Within MS2, AgPdYMg (space group F-43m) is found to have a V/N of 20 A^3/atom.
Within revTPSS, PdNiAgSn (space group I-4m2) (on the lattice of PdNiCuSn) is found to have a magnetization M of 0.0 μ_B/atom.
Within PET-MAD-S 1.6+D3(BJ) (machine-learned potential), Sn2ZnBeN4 (space group I-4) is found to have a formation energy per atom of -0.3 eV atom⁻¹.
Within MGGAC, AuLaNaAs (space group F-43m) is found to have a CBM effective mass of 0.19 m0.
Within MACE-MPA-0 (machine-learned potential), Nb2ZrTiSi2 (space group I4mm) is found to have an incompressibility of 148 GPa.
Within PBEsol, Au3Zr2Mg (space group P4/mmm) (remark: doubtful) is found to have an ω_p ∥ c of 4.265 eV.
AgCd2GaTe4 (space group I-42m) (+1% biaxial strain in the (001) plane, other dimensions held) was studied in HSE06, where its average nearest-neighbor distance equals 2.729 Å, its shortest bond length from Ag to its first coordination sphere equals 2.848 Å and its distance from silver to the furthest atom in its first coordination sphere equals 2.848 Å.
BP (space group P-6m2) (uniaxially strained by -1% along [1-100]) was studied in GFN1-xTB (tight binding), where its lowest optical phonon frequency at Γ (imaginary shown as negative) equals -267.6 cm-1.
Within rev-vdW-DF2, rocksalt ZrC (uniaxially strained by -2% along [111]) is found to have a V/N of 13 A^3/atom. Experimentally, unstrained ZrC (Fm-3m) has a volume of 12.98 Å³/atom (298 K, diffraction).
MoHfS2Te2 (space group P-6m2) was studied in HSE06 (remark: doubtful: it includes the strain energy of another functional's geometry), where its formation energy per atom equals -0.9 eV atom⁻¹.
Nb3V (space group P4/mmm) was studied in HSE06, where its computed bandgap equals 0.0 eV.
PtCa2Se (space group R-3m) was studied in r2SCAN, where its V/N equals 25 A^3/atom.
Ti3WIr2 (space group P4/mmm) was studied in MACE-MPA-0 (machine-learned potential) (remark: doubtful: the cell is unstable against strain in DFT), where its C44 equals 83.18 GPa, its Voigt-Reuss-Hill Poisson ratio ν_VRH equals 0.357, its polycrystalline longitudinal sound velocity equals 4.762 km s⁻¹, its polycrystalline shear wave velocity equals 2.245 km s⁻¹ and its Debye temperature from elastic constants equals 303.1 K.
Within HSEsol, Zr2TiNi (space group P4mm) is found to have a N(E) within ~0.2 eV of E_F of 0.827 states/eV per atom and a mean Fermi velocity ⟨v_F⟩ of 3.138 10⁵ m/s.
CoSc2 (space group I4/mcm) was studied in PET-OMat-S (machine-learned potential), where its V/N equals 19 A^3/atom. Measurements on CoSc2 (I4/mcm) find a volume of 19.04 Å³/atom (diffraction).
ZnSnS2 (space group R3m) was studied in rev-vdW-DF2, where its m_h* (harmonic average over directions) equals 0.560 m0, its modulus of rigidity (Hill average) equals 15.47 GPa, its isotropic Young's modulus in the Voigt–Reuss–Hill (VRH) scheme equals 39.08 GPa, its C11 equals 83.80 GPa and its C12 equals 29.54 GPa.
CdPbSb2 (space group I-42d) was studied in r2SCAN, where its formation energy per atom equals 0.0 eV atom⁻¹.
Within r2SCAN+D3(BJ), In2AlAs2Sb (space group I-4m2) (at 1.5 GPa) is found to have a V/N of 27 A^3/atom.
Within HSEsol+SOC, Au3AgTa6 (space group Amm2) is found to have a N(E) within ~0.2 eV of E_F of 0.471 states/eV per atom.
Within PBEsol, ZnSn2O3 (space group C2/m) is found to have an incompressibility of 48 GPa.
cubic AlP (-3% biaxial strain parallel to (111)) was studied in r2SCAN, where its V/N equals 20 A^3/atom.
Within PET-OMAD-S+D3(BJ) (machine-learned potential), YLiC (space group F-43m) is found to have a formation energy per atom of -0.2 eV atom⁻¹.
Within HSE06, SnAlMo10 (space group C2/m) is found to have a V/N of 16 A^3/atom.
Ti4W (space group C2/m) was studied in HSE03, where its computed bandgap equals 0.0 eV.
Within OFR2, Ru5W (space group P-62m) is found to have a N(E) within ~0.2 eV of E_F of 0.772 states/eV per atom.
Within r2SCAN+D3(BJ), Ti2S3Se (space group P-3m1) (remark: without LO-TO splitting) is found to have a highest Γ-point phonon frequency of 377 cm-1.
PdPt3Te4 (space group C2/m) was studied in PBEsol (remark: without LO-TO splitting), where its highest Γ-point phonon frequency equals 174 cm-1.
Within HSE06, Zr3N2 (space group R-3m) (under 4.5 GPa pressure) (remark: without LO-TO splitting) is found to have a highest Γ-point phonon frequency of 519 cm-1.
Ca5Se4Te (space group I4/m) (-1% biaxial strain parallel to (001)) was studied in PBEsol, where its lowest optical phonon frequency at Γ (imaginary shown as negative) equals 72.61 cm-1, its ε_∞ (isotropic average) equals 6.125, its isotropically averaged refractive index n(λ → ∞) equals 2.475 and its birefringence Δn (n_e − n_o) equals -0.010.
Within rVV10, SnTe (space group Pnma) (under 4 GPa pressure) is found to have a lowest optical phonon frequency at Γ (imaginary shown as negative) of 23.42 cm-1.
WAl2 (space group Cmcm) was studied in PBEsol, where its N(E) within ~0.2 eV of E_F equals 0.268 states/eV per atom.
SrRa4O5 (space group I4/m) (using the Ba4SrO5 cell parameters) was studied in PBEsol, where its lowest optical phonon frequency at Γ (imaginary shown as negative) equals 49.31 cm-1, its ε_∞ (isotropic average) equals 4.569, its isotropically averaged refractive index n(λ → ∞) equals 2.138 and its birefringence Δn (n_e − n_o) equals 0.045.